Computed values

Formula & Space group & System & Functional & Volume [Å³/atom] & experimental value \\
\hline
zinc-blende GaN & - & under uniaxial strain of -2.4% in the [110] direction & PBEsol & 11.2 & unstrained GaN (P63mc): volume 11.52 Å³/atom (diffraction) \\
C2N2 & Pbca & under 1 GPa & r2SCAN+D3(BJ) & 14.6 & - \\
Sr4Zr3SnO12 & P4/mmm & under 2 GPa & PET-OMAD-S (machine-learned potential) & 13.7 & - \\
6H-ZnS & P63mc & +1% biaxial strain in the (10-10) plane & Stillinger-Weber (force field) & 19.9 & unstrained ZnS (4-layer polytype, P63mc): volume 19.81 Å³/atom (diffraction) \\